Simulation summary

Calculations on AlB2-type YB$_{2}$ with LDA yield a mean density of states in a window of roughly ±0.2 eV centred on E$_{F}$ of 0.336 states/eV per atom and an avg. Fermi velocity v$_{F}$ of 5.932 10⁵ m/s.
Calculations on half-Heusler LuPdSb with LDA yield a B$_{0}$ of 114 GPa.
With PBEsol, we obtain for cubic KF [Fm-3m] a B$_{0}$ of 34 GPa. Experiment gives KF (Fm-3m) a bulk modulus of 29.3 GPa (NaCl type, mean cation polyhedral modulus, equals crystal's by symmetry).
With LAK, we obtain for CsCl-type YIr a formation energy of -0.96 eV per atom. In the lab, it shows a formation enthalpy of -132 kJ/mol (powder, direct synthesis calorimetry at 1473 K).
With PET-MAD-S 1.6 (machine-learned potential), we obtain for tetragonal B$_{3}$N$_{2}$P [I-4m2] a V/N of 7.6 Å³ per atom.
With GFN1-xTB (tight binding), we obtain for hexagonal ordered Si$_{0.5}$Ge$_{0.5}$ [P-6m2] (+3.6% (0001) biaxial strain, out-of-plane dimension fixed) an energy difference ΔE with respect to the unstrained lattice of 30.06 meV per atom and a ⟨σ$_{∥}$⟩ (tension positive) of 5.099 GPa.
With PBEsol, we obtain for fcc Pb a V/N of 30.1 Å³ per atom. When it is measured, the volume is 30.33 Å³/atom (diffraction).
With PET-OMAD-S (machine-learned potential), we obtain for trigonal Al$_{6}$PN$_{5}$ [P31m] a speed of sound (shear waves, polycrystal) of 5.475 km s⁻¹ and a θ$_{D}$^el of 797.8 K.